Calculated properties

According to r2SCAN+U, MgNiO₂ [R-3m] (temperature: 300) (remark: without scattering by spins) has a largest principal value of the r2SCAN+U BTE lattice thermal conductivity tensor at 300 K of 27.34 W/(m K), an average lattice thermal conductivity of the isotopically pure crystal at 300 K (BTE, r2SCAN+U) of 27.35 W/(m K), a BTE-calculated LTC along the a axis at 300 K using r2SCAN+U of 27.34 W/(m K), a r2SCAN+U phonon thermal conductivity in the b direction at 300 K from the Boltzmann transport equation of 27.34 W/(m K) and a lattice thermal conductivity along the c axis at 300 K (BTE, r2SCAN+U) of 22.66 W/(m K).
At the r2SCAN+U level, Ta2VO6 [P42/mnm] (temperature: 300, grain: 50) (remark: without scattering by spins) shows a largest principal value of the r2SCAN+U BTE lattice thermal conductivity tensor at 300 K of 9.94 W/(m K), an average lattice thermal conductivity of the isotopically pure crystal at 300 K (BTE, r2SCAN+U) of 9.54 W/(m K), a BTE-calculated LTC along the a axis at 300 K using r2SCAN+U of 9.94 W/(m K), a r2SCAN+U phonon thermal conductivity in the b direction at 300 K from the Boltzmann transport equation of 9.94 W/(m K) and a lattice thermal conductivity along the c axis at 300 K (BTE, r2SCAN+U) of 8.68 W/(m K).
At the r2SCAN+U level, Be₂CoCuO₄ [R-3m] (temperature: 300) shows a largest principal value of the r2SCAN+U BTE lattice thermal conductivity tensor at 300 K of 152.28 W/(m K), an average lattice thermal conductivity of the isotopically pure crystal at 300 K (BTE, r2SCAN+U) of 126.80 W/(m K), a relative weight of four-phonon processes in the scattering of heat-conducting phonons at 300 K (r2SCAN+U Boltzmann transport) of 6.3 %, a phonon mean free path at 50% cumulative lattice thermal conductivity at 300 K (BTE, r2SCAN+U) of 87.7 nm, a BTE-calculated LTC along the a axis at 300 K using r2SCAN+U of 152.28 W/(m K) and a r2SCAN+U phonon thermal conductivity in the b direction at 300 K from the Boltzmann transport equation of 152.28 W/(m K).
According to r2SCAN+U, WMoO4 [Cmmm] (temperature: 300) (remark: without scattering by spins) has a largest principal value of the r2SCAN+U BTE lattice thermal conductivity tensor at 300 K of 67.11 W/(m K), an average lattice thermal conductivity of the isotopically pure crystal at 300 K (BTE, r2SCAN+U) of 41.36 W/(m K), a BTE-calculated LTC along the a axis at 300 K using r2SCAN+U of 27.67 W/(m K), a r2SCAN+U phonon thermal conductivity in the b direction at 300 K from the Boltzmann transport equation of 25.46 W/(m K) and a lattice thermal conductivity along the c axis at 300 K (BTE, r2SCAN+U) of 67.11 W/(m K).
According to r2SCAN+U, rhombohedral CuFeO₂ (temperature: 300) (remark: without scattering by spins) has a largest principal value of the r2SCAN+U BTE lattice thermal conductivity tensor at 300 K of 33.46 W/(m K), an average lattice thermal conductivity of the isotopically pure crystal at 300 K (BTE, r2SCAN+U) of 22.50 W/(m K), a BTE-calculated LTC along the a axis at 300 K using r2SCAN+U of 16.52 W/(m K), a r2SCAN+U phonon thermal conductivity in the b direction at 300 K from the Boltzmann transport equation of 16.52 W/(m K) and a lattice thermal conductivity along the c axis at 300 K (BTE, r2SCAN+U) of 33.46 W/(m K). As measured, it has a thermal conductivity of 8.6 W/(m K) (301 K).
According to r2SCAN+U, Ge₂O₆V [P4₂/mnm] (temperature: 300) (remark: without scattering by spins) has a largest principal value of the r2SCAN+U BTE lattice thermal conductivity tensor at 300 K of 33.10 W/(m K), an average lattice thermal conductivity of the isotopically pure crystal at 300 K (BTE, r2SCAN+U) of 27.96 W/(m K), a BTE-calculated LTC along the a axis at 300 K using r2SCAN+U of 23.91 W/(m K), a r2SCAN+U phonon thermal conductivity in the b direction at 300 K from the Boltzmann transport equation of 23.91 W/(m K) and a lattice thermal conductivity along the c axis at 300 K (BTE, r2SCAN+U) of 33.10 W/(m K).
According to r2SCAN+U, Na₄NiO₃ [Cc] (temperature: 300) (remark: without scattering by spins) has a largest principal value of the r2SCAN+U BTE lattice thermal conductivity tensor at 300 K of 1.48 W/(m K), an average lattice thermal conductivity of the isotopically pure crystal at 300 K (BTE, r2SCAN+U) of 1.39 W/(m K), a BTE-calculated LTC along the a axis at 300 K using r2SCAN+U of 1.24 W/(m K), a r2SCAN+U phonon thermal conductivity in the b direction at 300 K from the Boltzmann transport equation of 1.44 W/(m K) and a lattice thermal conductivity along the c axis at 300 K (BTE, r2SCAN+U) of 1.42 W/(m K).
According to r2SCAN+U, BO₄W [I4₁/amd] (temperature: 300) (remark: without scattering by spins) has a largest principal value of the r2SCAN+U BTE lattice thermal conductivity tensor at 300 K of 57.09 W/(m K), an average lattice thermal conductivity of the isotopically pure crystal at 300 K (BTE, r2SCAN+U) of 45.92 W/(m K), a BTE-calculated LTC along the a axis at 300 K using r2SCAN+U of 39.33 W/(m K), a r2SCAN+U phonon thermal conductivity in the b direction at 300 K from the Boltzmann transport equation of 39.33 W/(m K) and a lattice thermal conductivity along the c axis at 300 K (BTE, r2SCAN+U) of 57.09 W/(m K).
At the r2SCAN+U level, O₇W₂Zr₂ [Fd-3m] (temperature: 300) (remark: without scattering by spins) shows a largest principal value of the r2SCAN+U BTE lattice thermal conductivity tensor at 300 K of 5.32 W/(m K), an average lattice thermal conductivity of the isotopically pure crystal at 300 K (BTE, r2SCAN+U) of 5.36 W/(m K), a BTE-calculated LTC along the a axis at 300 K using r2SCAN+U of 5.32 W/(m K), a r2SCAN+U phonon thermal conductivity in the b direction at 300 K from the Boltzmann transport equation of 5.32 W/(m K) and a lattice thermal conductivity along the c axis at 300 K (BTE, r2SCAN+U) of 5.32 W/(m K).
According to r2SCAN+U, IrLiMo₃O₈ [P6₃mc] (temperature: 300) has a largest principal value of the r2SCAN+U BTE lattice thermal conductivity tensor at 300 K of 26.66 W/(m K), an average lattice thermal conductivity of the isotopically pure crystal at 300 K (BTE, r2SCAN+U) of 25.19 W/(m K), a relative weight of four-phonon processes in the scattering of heat-conducting phonons at 300 K (r2SCAN+U Boltzmann transport) of 1.5 %, a phonon mean free path at 50% cumulative lattice thermal conductivity at 300 K (BTE, r2SCAN+U) of 148.9 nm, a BTE-calculated LTC along the a axis at 300 K using r2SCAN+U of 26.66 W/(m K) and a r2SCAN+U phonon thermal conductivity in the b direction at 300 K from the Boltzmann transport equation of 26.66 W/(m K).
According to r2SCAN+U, K2Ti4O9 [C2/m] (temperature: 300) has a largest principal value of the r2SCAN+U BTE lattice thermal conductivity tensor at 300 K of 4.02 W/(m K), an average lattice thermal conductivity of the isotopically pure crystal at 300 K (BTE, r2SCAN+U) of 2.46 W/(m K), a relative weight of four-phonon processes in the scattering of heat-conducting phonons at 300 K (r2SCAN+U Boltzmann transport) of 12.0 %, a phonon mean free path at 50% cumulative lattice thermal conductivity at 300 K (BTE, r2SCAN+U) of 5.5 nm, a BTE-calculated LTC along the a axis at 300 K using r2SCAN+U of 1.24 W/(m K) and a r2SCAN+U phonon thermal conductivity in the b direction at 300 K from the Boltzmann transport equation of 4.02 W/(m K).
According to r2SCAN+U, Ba₂CuO₆W [I4/mmm] (temperature: 300) (remark: without scattering by spins) has a largest principal value of the r2SCAN+U BTE lattice thermal conductivity tensor at 300 K of 5.89 W/(m K), an average lattice thermal conductivity of the isotopically pure crystal at 300 K (BTE, r2SCAN+U) of 5.06 W/(m K), a BTE-calculated LTC along the a axis at 300 K using r2SCAN+U of 5.89 W/(m K), a r2SCAN+U phonon thermal conductivity in the b direction at 300 K from the Boltzmann transport equation of 5.89 W/(m K) and a lattice thermal conductivity along the c axis at 300 K (BTE, r2SCAN+U) of 3.35 W/(m K).
At the r2SCAN+U level, B₂MgO₆Ti [R-3] (temperature: 300) shows a largest principal value of the r2SCAN+U BTE lattice thermal conductivity tensor at 300 K of 15.36 W/(m K), an average lattice thermal conductivity of the isotopically pure crystal at 300 K (BTE, r2SCAN+U) of 14.01 W/(m K), a relative weight of four-phonon processes in the scattering of heat-conducting phonons at 300 K (r2SCAN+U Boltzmann transport) of 4.6 %, a phonon mean free path at 50% cumulative lattice thermal conductivity at 300 K (BTE, r2SCAN+U) of 25.5 nm, a BTE-calculated LTC along the a axis at 300 K using r2SCAN+U of 15.36 W/(m K) and a r2SCAN+U phonon thermal conductivity in the b direction at 300 K from the Boltzmann transport equation of 15.36 W/(m K).
At the r2SCAN+U level, MgVO2 [P4/mmm] (temperature: 300) (remark: without scattering by spins) shows a largest principal value of the r2SCAN+U BTE lattice thermal conductivity tensor at 300 K of 43.77 W/(m K), an average lattice thermal conductivity of the isotopically pure crystal at 300 K (BTE, r2SCAN+U) of 42.65 W/(m K), a BTE-calculated LTC along the a axis at 300 K using r2SCAN+U of 43.77 W/(m K), a r2SCAN+U phonon thermal conductivity in the b direction at 300 K from the Boltzmann transport equation of 43.77 W/(m K) and a lattice thermal conductivity along the c axis at 300 K (BTE, r2SCAN+U) of 35.80 W/(m K).
According to r2SCAN+U, C₂MgMnO₆ [R-3] (temperature: 300) (remark: without scattering by spins) has a largest principal value of the r2SCAN+U BTE lattice thermal conductivity tensor at 300 K of 9.00 W/(m K), an average lattice thermal conductivity of the isotopically pure crystal at 300 K (BTE, r2SCAN+U) of 8.58 W/(m K), a BTE-calculated LTC along the a axis at 300 K using r2SCAN+U of 9.00 W/(m K), a r2SCAN+U phonon thermal conductivity in the b direction at 300 K from the Boltzmann transport equation of 9.00 W/(m K) and a lattice thermal conductivity along the c axis at 300 K (BTE, r2SCAN+U) of 7.59 W/(m K).
At the r2SCAN+U level, HfO₈V₃ [Pc] (temperature: 300) (remark: without scattering by spins) shows a largest principal value of the r2SCAN+U BTE lattice thermal conductivity tensor at 300 K of 4.33 W/(m K), an average lattice thermal conductivity of the isotopically pure crystal at 300 K (BTE, r2SCAN+U) of 3.50 W/(m K), a BTE-calculated LTC along the a axis at 300 K using r2SCAN+U of 2.86 W/(m K), a r2SCAN+U phonon thermal conductivity in the b direction at 300 K from the Boltzmann transport equation of 3.33 W/(m K) and a lattice thermal conductivity along the c axis at 300 K (BTE, r2SCAN+U) of 4.33 W/(m K).
At the r2SCAN+U+rVV10 level, AlB₂CoO₆ [R-3] (temperature: 300) shows a largest principal value of the r2SCAN+U BTE lattice thermal conductivity tensor at 300 K of 54.81 W/(m K), an average lattice thermal conductivity of the isotopically pure crystal at 300 K (BTE, r2SCAN+U) of 51.72 W/(m K), a relative weight of four-phonon processes in the scattering of heat-conducting phonons at 300 K (r2SCAN+U Boltzmann transport) of 2.0 %, a phonon mean free path at 50% cumulative lattice thermal conductivity at 300 K (BTE, r2SCAN+U) of 71.2 nm, a BTE-calculated LTC along the a axis at 300 K using r2SCAN+U of 54.81 W/(m K) and a r2SCAN+U phonon thermal conductivity in the b direction at 300 K from the Boltzmann transport equation of 54.81 W/(m K).
At the r2SCAN+U level, delafossite CoCuO₂ [R-3m] (temperature: 300) shows a largest principal value of the r2SCAN+U BTE lattice thermal conductivity tensor at 300 K of 119.33 W/(m K), an average lattice thermal conductivity of the isotopically pure crystal at 300 K (BTE, r2SCAN+U) of 117.84 W/(m K), a relative weight of four-phonon processes in the scattering of heat-conducting phonons at 300 K (r2SCAN+U Boltzmann transport) of 11.7 %, a phonon mean free path at 50% cumulative lattice thermal conductivity at 300 K (BTE, r2SCAN+U) of 134.4 nm, a BTE-calculated LTC along the a axis at 300 K using r2SCAN+U of 119.33 W/(m K) and a r2SCAN+U phonon thermal conductivity in the b direction at 300 K from the Boltzmann transport equation of 119.33 W/(m K).
According to r2SCAN+U, Sr6Ni5O15 [R32] (temperature: 300) (remark: without scattering by spins) has a largest principal value of the r2SCAN+U BTE lattice thermal conductivity tensor at 300 K of 3.09 W/(m K), an average lattice thermal conductivity of the isotopically pure crystal at 300 K (BTE, r2SCAN+U) of 2.40 W/(m K), a BTE-calculated LTC along the a axis at 300 K using r2SCAN+U of 2.05 W/(m K), a r2SCAN+U phonon thermal conductivity in the b direction at 300 K from the Boltzmann transport equation of 2.05 W/(m K) and a lattice thermal conductivity along the c axis at 300 K (BTE, r2SCAN+U) of 3.09 W/(m K).
At the r2SCAN+U level, CuNa₂O₂ [Immm] (temperature: 300) (remark: without scattering by spins) shows a largest principal value of the r2SCAN+U BTE lattice thermal conductivity tensor at 300 K of 30.24 W/(m K), an average lattice thermal conductivity of the isotopically pure crystal at 300 K (BTE, r2SCAN+U) of 16.69 W/(m K), a BTE-calculated LTC along the a axis at 300 K using r2SCAN+U of 11.23 W/(m K), a r2SCAN+U phonon thermal conductivity in the b direction at 300 K from the Boltzmann transport equation of 30.24 W/(m K) and a lattice thermal conductivity along the c axis at 300 K (BTE, r2SCAN+U) of 8.33 W/(m K).
According to r2SCAN+U, AuCo₂CuO₄ [P-6m2] (temperature: 300) has a largest principal value of the r2SCAN+U BTE lattice thermal conductivity tensor at 300 K of 81.02 W/(m K), an average lattice thermal conductivity of the isotopically pure crystal at 300 K (BTE, r2SCAN+U) of 66.51 W/(m K), a relative weight of four-phonon processes in the scattering of heat-conducting phonons at 300 K (r2SCAN+U Boltzmann transport) of 7.4 %, a phonon mean free path at 50% cumulative lattice thermal conductivity at 300 K (BTE, r2SCAN+U) of 83.6 nm, a BTE-calculated LTC along the a axis at 300 K using r2SCAN+U of 81.02 W/(m K) and a r2SCAN+U phonon thermal conductivity in the b direction at 300 K from the Boltzmann transport equation of 81.02 W/(m K).
At the r2SCAN+U level, Mg₃MnO₄ [Pm-3m] (temperature: 300, grain: 20) (remark: without scattering by spins) shows a largest principal value of the r2SCAN+U BTE lattice thermal conductivity tensor at 300 K of 23.94 W/(m K), an average lattice thermal conductivity of the isotopically pure crystal at 300 K (BTE, r2SCAN+U) of 24.58 W/(m K), a BTE-calculated LTC along the a axis at 300 K using r2SCAN+U of 23.94 W/(m K), a r2SCAN+U phonon thermal conductivity in the b direction at 300 K from the Boltzmann transport equation of 23.94 W/(m K) and a lattice thermal conductivity along the c axis at 300 K (BTE, r2SCAN+U) of 23.94 W/(m K).
According to r2SCAN+U, K3Na3Ni4O8 [P1] (temperature: 300) (remark: without scattering by spins) has a largest principal value of the r2SCAN+U BTE lattice thermal conductivity tensor at 300 K of 2.35 W/(m K), an average lattice thermal conductivity of the isotopically pure crystal at 300 K (BTE, r2SCAN+U) of 1.46 W/(m K), a BTE-calculated LTC along the a axis at 300 K using r2SCAN+U of 0.82 W/(m K), a r2SCAN+U phonon thermal conductivity in the b direction at 300 K from the Boltzmann transport equation of 0.91 W/(m K) and a lattice thermal conductivity along the c axis at 300 K (BTE, r2SCAN+U) of 2.35 W/(m K).